Computed values

Calculations on rhodochrosite (MnCO3) (under biaxial strain of +2% in the (10-10) plane) with r2SCAN meta-GGA yield a largest spin moment on one atom of 4.573 μB, an energy relative to the unstrained cell of 3.814 meV/atom and a mean in-plane stress, positive in tension of 3.235 GPa. In the lab, unstrained MnCO3 (calcite, R-3c) shows an ordered moment of 5 μB (for Mn).
Calculations on Mn3S2Se (I-4m2, #119) with DFT (PBE) (remark: not the ground state) yield a largest spin moment on one atom of 4.364 μB.
Calculations on Mn6CrSbO12 (C2/m, #12) with PBE+U yield a largest spin moment on one atom of 4.010 μB.
With r2SCAN meta-GGA, we obtain for FeI2O6 (P21, #4) a largest spin moment on one atom of 3.650 μB.
With DFT (PBE), we obtain for the tungsten vanadium oxide WV3O8 (Cmmm, #65) (remark: doubtful) a largest spin moment on one atom of 1.262 μB.
With PBE+U, we obtain for Li6PdV2F18 (C2) a largest spin moment on one atom of 0.980 μB.
Calculations on the manganese mercury oxide MnHgO2 (P63/mmc, #194) with PBE+U yield a largest spin moment on one atom of 3.640 μB.
Calculations on a free-standing 2D crystal of vanadium sulfide VS2 (biaxial strain ε∥ = +1%) with r2SCAN meta-GGA yield a largest spin moment on one atom of 0.948 μB, an energy relative to the unstrained cell of 2.555 meV/atom and a mean in-plane stress, positive in tension of 1.373 N/m.
With HSEsol, we obtain for BiFeO3 (R3c) (-1.5% biaxial strain in the (0001) plane, other dimensions held) (remark: not the ground state) a largest spin moment on one atom of 3.977 μB. Experiment gives BiFeO3 (R3c) an ordered moment of 3.9 μB (for Fe, give or take 0.2, including the spin that spreads onto neighbouring oxygen, at 5 K, by inelastic neutron scattering, on a single crystal).
Calculations on CaTi2Sn2 (P4/nmm) with DFT (PBEsol) yield a largest spin moment on one atom of 0.879 μB.
With optB88-vdW, we obtain for the copper fluoride CuF2 (Pbca, #61) a largest spin moment on one atom of 0.613 μB. As measured, CuF2 (P21/c) has an ordered moment of 0.75 μB (for Cu, at 1.9 K, by neutron diffraction, on a powder).
Calculations on the copper zinc oxide CuZn2O3 (P3m1, #156) with r2SCAN meta-GGA yield a largest spin moment on one atom of 0.634 μB.